Calculated properties

RuGa2 (Fddd)
functional: HSE06
theoretical minimum direct band gap: 1.52 eV

ordered PbSe0.5S0.5 (R-3m, #166)
functional: HSE06
theoretical minimum direct band gap: 0.82 eV
measured: PbSe0.5S0.5 (alloy, Fm-3m): band gap 0.33 eV (300 K)

O6Pt3Zn (Cmmm, #65)
functional: HSE06
theoretical minimum direct band gap: 1.31 eV
theoretical SOC-corrected band gap: 1.14 eV
ρ: 11.19 g/cm³
energy above the convex hull of competing phases: -30 meV/atom

AgIn2SbTe2 (I-4m2, #119)
functional: HSE06+D3
theoretical minimum direct band gap: 0.63 eV
theoretical SOC-corrected band gap: 0.39 eV
ρ: 6.04 g/cm³
energy above the convex hull of competing phases: 26 meV/atom

Al6Ca10Ge9 (R-3m, #166)
functional: HSE06
theoretical minimum direct band gap: 0.32 eV

BaS3Te (Pnma, #62)
functional: HSE06
theoretical minimum direct band gap: 3.00 eV
ρ: 4.11 g/cm³
energy above the convex hull of competing phases: -41 meV/atom

CuAl3As2Se2 (P-4m2)
functional: HSE06
theoretical minimum direct band gap: 2.05 eV
ρ: 4.19 g/cm³
energy above the convex hull of competing phases: 11 meV/atom

2H-S2Sn (P-3m1, #164)
functional: HSE06+D3
theoretical minimum direct band gap: 2.84 eV
theoretical SOC-corrected band gap: 2.19 eV
ρ: 4.64 g/cm³
energy above the convex hull of competing phases: -81 meV/atom
measured: smallest direct gap 2.88 eV (CdI2 type (C6), direct transition, optical absorption), band gap 2.2 eV (CdI2 type, berndtite), density 4.5 g/cm³ (288 to 298 K)

14H-CSi
functional: HSE06
theoretical minimum direct band gap: 3.90 eV
measured: CSi (3C, F-43m): smallest direct gap 6.0 eV (298 K)

B2Cu2SSe3 (C2, #5)
functional: r2SCANh
theoretical minimum direct band gap: 2.27 eV
theoretical SOC-corrected band gap: 2.26 eV
ρ: 5.38 g/cm³
energy above the convex hull of competing phases: 8 meV/atom

Ga2GeMgN4 (Pmn2_1, #31)
functional: HSE06
theoretical minimum direct band gap: 3.63 eV

orthorhombic BLaO3
functional: r2SCAN
theoretical minimum direct band gap: 5.28 eV

ZnGaPS (R3m)
functional: HSE06
theoretical minimum direct band gap: 2.85 eV
theoretical SOC-corrected band gap: 2.75 eV

CaO6SnTi2 (Pmc2_1, #26)
functional: HSE06
theoretical minimum direct band gap: 2.61 eV
theoretical SOC-corrected band gap: 2.44 eV

cubic GeMg2
functional: HSE06
theoretical minimum direct band gap: 1.75 eV
measured: smallest direct gap 1.64 eV (antifluorite, E0 transition at k = 0, tentative assignment, electroreflectance)

Ba2MnSe3 (Pnma, #62)
functional: HSE06
theoretical minimum direct band gap: 2.53 eV